## BaTa2O6 in Fm-3m
HSE results
theoretical lowest direct bandgap: 3.68 eV
ρ: 7.81 g/cm³
signed distance to the hull of all other phases (positive above): 71 meV atom⁻¹
experiment: BaTa2O6 (hexagonal, P6/mmm): density = 7.65 g/cm³ (experimental density); BaTa2O6 (tetragonal, P4/mbm): band gap = 3.8 eV

## SrCa(SO4)2 in Pmmn, orthorhombic
HSE results
theoretical lowest direct bandgap: 7.80 eV
ρ: 3.20 g/cm³
signed distance to the hull of all other phases (positive above): 6 meV atom⁻¹

## germania in C2/c, monoclinic
HSE results
theoretical lowest direct bandgap: 5.48 eV
ρ: 4.10 g/cm³
signed distance to the hull of all other phases (positive above): 16 meV atom⁻¹
experiment: GeO2 (phase not stated): density = 4.228 g/cm³ (298 K); GeO2 (rutile, P42/mnm): band gap = 4.68 eV (10 K, optical absorption)

## Si4O7Te in Cm, monoclinic
HSE results
theoretical lowest direct bandgap: 4.61 eV

## PbCdTeO6 in P-31c, trigonal
HSE results
theoretical lowest direct bandgap: 2.29 eV

## Li2LaScO4 in I-42m, tetragonal
HSE results
theoretical lowest direct bandgap: 6.24 eV
ρ: 4.46 g/cm³

## anatase titanium dioxide
HSE results
theoretical lowest direct bandgap: 3.98 eV
experiment: smallest direct gap = 3.98 eV (anatase, experiment quoted from earlier work)

## Cs2Ge2Se5 in I-42m, tetragonal
HSE results
theoretical lowest direct bandgap: 2.65 eV

## ternary skutterudite Ge3Ir2S3 in R-3
HSE results
theoretical lowest direct bandgap: 1.82 eV

## silicon carbide in P-3m1, trigonal
r²SCAN results
theoretical lowest direct bandgap: 3.08 eV
experiment: SiC (cubic, F-43m): smallest direct gap = 6.0 eV (300 K)

## RbNaLiTlF6 in P21/c, monoclinic
HSE results
theoretical lowest direct bandgap: 5.36 eV
theoretical band-gap energy (incl. SOC): 5.34 eV

## GeSbTe3 in R-3, rhombohedral
HSE results
theoretical lowest direct bandgap: 0.54 eV
theoretical band-gap energy (incl. SOC): 0.34 eV

## InAlCl4 in P21/c, monoclinic
HSE results
theoretical lowest direct bandgap: 5.07 eV
theoretical band-gap energy (incl. SOC): 4.99 eV

## Ti2TaP6TeO24 in R3
r2SCANh results
theoretical lowest direct bandgap: 2.43 eV
theoretical band-gap energy (incl. SOC): 2.36 eV
ρ: 3.51 g/cm³
signed distance to the hull of all other phases (positive above): 21 meV atom⁻¹

## ZnCl2 in P21/c
HSE results
theoretical lowest direct bandgap: 5.57 eV

## Cs3Ga3Te2S4 in C2/c, monoclinic
r²SCAN results
theoretical lowest direct bandgap: 2.52 eV

## 6H-boron nitride
HSE results
theoretical lowest direct bandgap: 8.75 eV
experiment: BN (hexagonal layered, P63/mmc): smallest direct gap = 6.36 eV (film, 300 K, photocurrent excitation spectroscopy)

## Sr3P2H4 in Pna21
HSE results
theoretical lowest direct bandgap: 1.89 eV
theoretical band-gap energy (incl. SOC): 1.89 eV

## CsKGa2O(BO3)2 in P-31c, trigonal
HSE results
theoretical lowest direct bandgap: 5.68 eV

## Cu4GeSiS6 in Pc, monoclinic
HSE results
theoretical lowest direct bandgap: 1.71 eV
theoretical band-gap energy (incl. SOC): 1.71 eV
ρ: 4.15 g/cm³
signed distance to the hull of all other phases (positive above): 2 meV atom⁻¹

## Sc2TiO5 in Cmc21, orthorhombic
HSE results
theoretical lowest direct bandgap: 5.09 eV
ρ: 3.64 g/cm³
signed distance to the hull of all other phases (positive above): -6 meV atom⁻¹

## NaNbO2 in P63/mmc
HSE results
theoretical lowest direct bandgap: 2.41 eV

## Rb2HgH4 in Cmcm, orthorhombic
r2SCANh results
theoretical lowest direct bandgap: 4.17 eV
theoretical band-gap energy (incl. SOC): 4.13 eV
ρ: 4.13 g/cm³

## Ag2BeSnTe4 in I-42m, tetragonal
HSE results
theoretical lowest direct bandgap: 0.30 eV

## BaPbS2 in P21/c, monoclinic
HSE results
theoretical lowest direct bandgap: 2.16 eV

## Mg4Ni3Ga2O10 in C2/m
HSE results
theoretical lowest direct bandgap: 4.29 eV
ρ: 5.25 g/cm³

## γ-germanium selenide in P63mc, hexagonal
HSE results
theoretical lowest direct bandgap: 0.35 eV
experiment: GeSe (Pnma): smallest direct gap = 1.15 eV (single crystal, room-temperature absorption)

## MgZn4S5 in I-4m2
HSE results
theoretical lowest direct bandgap: 3.53 eV

## LiVMoO6 in P21/m
HSE results
theoretical lowest direct bandgap: 4.16 eV
theoretical band-gap energy (incl. SOC): 4.08 eV

## LiBa2YH4O2 in I4/mmm, tetragonal
HSE results
theoretical lowest direct bandgap: 2.78 eV
theoretical band-gap energy (incl. SOC): 2.46 eV

## AgBeAuO4 in Cmme, orthorhombic
HSE results
theoretical lowest direct bandgap: 1.54 eV
theoretical band-gap energy (incl. SOC): 1.51 eV

## Ra2Pa2O7 in Fd-3m, cubic
HSE results
theoretical lowest direct bandgap: 2.46 eV